Calculated properties

Q: What does HSE06+D3 give for CO2 (space group P42/mnm) (at 2 GPa) (remark: without LO-TO splitting)?
A: The ω_max(Γ) is 2436 cm^-1.
In experiments on CO2 (alpha-CO2 (cubic), Pa-3), the highest zone-centre phonon is 2344 cm⁻¹ (film, 65 K, infrared transmission spectroscopy).

Task: estimate the MACE-MPA-0 (machine-learned potential) result for Fe₃GaIn₂ (space group P4/mmm, tetragonal) (remark: without LO-TO splitting).
Answer: ω_max(Γ) 208 cm^-1

Task: estimate the r2SCAN+D3(BJ) result for anti-CdCl2-type Cs2O (space group R-3m) (+1.5% biaxial strain in the (0001) plane) (remark: without LO-TO splitting).
Answer: ω_max(Γ) 268 cm^-1

Task: estimate the MACE-MPA-0 (machine-learned potential) result for TiTa₂W₅ (space group Pm, monoclinic) (remark: without LO-TO splitting).
Answer: ω_max(Γ) 259 cm^-1

Task: estimate the r²SCAN result for Y6Co4AgAu (space group I4/mmm) (remark: doubtful; without LO-TO splitting).
Answer: ω_max(Γ) 183 cm^-1

Task: estimate the GGA-PBEsol result for MgTiO₃ (space group P4mm, tetragonal) (remark: without LO-TO splitting).
Answer: ω_max(Γ) 809 cm^-1
In the lab, MgTiO3 (R-3) shows a highest zone-centre phonon of 714 cm⁻¹ (powder, 293 K, Raman spectroscopy).

Task: estimate the MACE-MPA-0 (machine-learned potential) result for Nb₃Mo₂Co (space group Cmmm, orthorhombic) (remark: without LO-TO splitting).
Answer: ω_max(Γ) 247 cm^-1

Q: What does GGA-PBEsol give for LiVTe2 (space group P63/mmc) (remark: without LO-TO splitting)?
A: The ω_max(Γ) is 347 cm^-1.

Task: estimate the GGA-PBEsol result for YBi (space group Pm3̄m, cubic) (remark: without LO-TO splitting).
Answer: ω_max(Γ) 98 cm^-1

Q: What does SevenNet-l3i5 (machine-learned potential) give for In₈P₃Sb₅ (space group C222, orthorhombic) (remark: without LO-TO splitting)?
A: The ω_max(Γ) is 183 cm^-1.

Q: What does PET-MAD-S 1.6 (machine-learned potential) give for Sr2PtCd (space group R3m) (remark: without LO-TO splitting)?
A: The ω_max(Γ) is 165 cm^-1.

Task: estimate the MACE-MPA-0 (machine-learned potential) result for Mn₂Fe₅Pd (space group Imm2, orthorhombic) (remark: not the ground state; without LO-TO splitting).
Answer: ω_max(Γ) 254 cm^-1

Q: What does PET-OMat-S (machine-learned potential) give for CdBe₂HgS₄ (space group I4̄2m, tetragonal) (remark: without LO-TO splitting)?
A: The ω_max(Γ) is 524 cm^-1.

Q: What does GGA-PBEsol give for NbPt3 (space group Pm-3m) (remark: without LO-TO splitting)?
A: The ω_max(Γ) is 171 cm^-1.

Q: What does DFT-LDA give for CsTcCl₆ (space group R3̄m, rhombohedral) (remark: without LO-TO splitting)?
A: The ω_max(Γ) is 381 cm^-1.

Q: What does PET-OMAD-S (machine-learned potential) give for Hf₃Pt₅ (space group Pbam, orthorhombic) (remark: without LO-TO splitting)?
A: The ω_max(Γ) is 175 cm^-1.

Q: What does Stillinger-Weber (force field) give for CdZn₇S₅Se₃ (space group P3m1, trigonal) (remark: without LO-TO splitting)?
A: The ω_max(Γ) is 456 cm^-1.

Task: estimate the GGA-PBEsol result for tetragonal MgF₂ ((001) in-plane biaxial strain of -1%) (remark: without LO-TO splitting).
Answer: ω_max(Γ) 520 cm^-1
Measurements on unstrained MgF2 (P42/mnm) find a highest zone-centre phonon of 515 cm⁻¹ (polarized Raman scattering at room temperature).

Q: What does MACE-MPA-0+D3(BJ) (machine-learned potential) give for CuAgAl₂S₃Te (space group Cm, monoclinic) (remark: without LO-TO splitting)?
A: The ω_max(Γ) is 410 cm^-1.

Task: estimate the r²SCAN result for AgCu2VSe4 (space group P-42m) (remark: without LO-TO splitting).
Answer: ω_max(Γ) 339 cm^-1

Task: estimate the BEEF-vdW result for RbCuSi2 (space group P42/mmc) (remark: without LO-TO splitting).
Answer: ω_max(Γ) 694 cm^-1

Q: What does WC give for SiSn (space group P6₃mc, hexagonal) ((0001) biaxial strain, ε_∥ = +3%, ε_⊥ = 0) (remark: without LO-TO splitting)?
A: The ω_max(Γ) is 324 cm^-1.

Task: estimate the PET-OMat-S (machine-learned potential) result for Zr₁₀NbW (space group P1̄, triclinic) (remark: without LO-TO splitting).
Answer: ω_max(Γ) 176 cm^-1

Task: estimate the r²SCAN result for AuCd₂AlTe₄ (space group I4̄2m, tetragonal) (remark: without LO-TO splitting).
Answer: ω_max(Γ) 296 cm^-1

Task: estimate the PET-OMat-S (machine-learned potential) result for MgCoGa (space group P4/nmm, tetragonal) (remark: without LO-TO splitting).
Answer: ω_max(Γ) 282 cm^-1

Task: estimate the r²SCAN result for PuSn (space group Fm3̄m, cubic) (remark: not the ground state; doubtful; without LO-TO splitting).
Answer: ω_max(Γ) 125 cm^-1

Task: estimate the SevenNet-l3i5 (machine-learned potential) result for Co₂Au₂CuSb (space group P6̄m2, hexagonal) (remark: without LO-TO splitting).
Answer: ω_max(Γ) 201 cm^-1

Task: estimate the SevenNet-0 (machine-learned potential) result for rock salt YSe (space group Fm3̄m, cubic) (remark: without LO-TO splitting).
Answer: ω_max(Γ) 178 cm^-1

Q: What does r²SCAN give for CsRbPdGe₂ (space group P6̄m2, hexagonal) (remark: without LO-TO splitting)?
A: The ω_max(Γ) is 386 cm^-1.

Q: What does Tersoff (force field) give for Ge3Si (space group P21/m) (+2% biaxial strain in the (001) plane, other dimensions held) (remark: without LO-TO splitting)?
A: The ω_max(Γ) is 463 cm^-1.

Q: What does MACE-MPA-0 (machine-learned potential) give for Sn₂CoN₂ (space group I4/mmm, tetragonal) (remark: doubtful: it relaxed to a cell whose proportions differ from the given one's by over 8%; without LO-TO splitting)?
A: The ω_max(Γ) is 482 cm^-1.

Task: estimate the PET-MAD-S 1.6+D3(BJ) (machine-learned potential) result for C₂H₈FN₄O₄P (space group Cc, monoclinic) (under 3 GPa) (remark: without LO-TO splitting).
Answer: ω_max(Γ) 3641 cm^-1